Calculated properties

Crystal; Space group; System; Theory; Remark; Result; expt.
Nb3Si2; P4/mbm; Re-for-Si substitution, 1 in 12; DFT (r2SCAN); -; substitution energy E_sub 2.43 eV; -
Sn4CuAuCo2(10-10); P-3m1; 7.0 Å film; hybrid DFT (HSE06); -; calculated E_gap 0.00 eV; -
GaAlO3; P61; -; HSEsol; -; calculated E_gap 5.22 eV; GaAlO3 (alloy, R-3c): band gap 6.45 eV (film, XPS energy-loss onset)
RbAu3Si; R3m; -; DFT (r2SCAN); -; "elastic stiffness constant C33 69.62 GPa; elastic stiffness constant C44 17.93 GPa; VRH Poisson's ratio 0.355; longitudinal sound velocity vl (polycrystalline) 3.072 km/s; transverse wave speed cT in a polycrystalline solid 1.457 km/s; θD from elastic constants 170.6 K"; -
Si6CGe5; C2; B-for-Si substitution (site 2 of 3), 1 in 24; DFT (r2SCAN); -; "lattice parameter a 11.84 Å; lattice constant b 5.317 Å; c 7.492 Å; average nearest-neighbor distance at the doped site 1.733 Å; ΔV_atom/V_atom -1.656 %"; -
Co5Si3; P63/mcm; -; DFT (r2SCAN); -; "density of states within about 0.4 eV of the Fermi energy 0.638 states/eV per atom; spin polarisation of the electronic states near the Fermi level -52.12 %; maximum atom-resolved spin moment 1.094 Bohr magnetons"; -
HfO2; Pbcn; -; DFT (PBEsol); -; average volume per atom 12.0 Å³ per atom; HfO2 (P21/c): volume 11.53 Å³/atom (diffraction)
Ga4In2PAs5; Cm; neutral vacancy on the In sublattice (next to 2 As and 2 P), 36-atom cell, from the pure elements; rev-vdW-DF2; doubtful: it includes the strain energy of another functional's geometry; defect formation energy 3.07 eV; -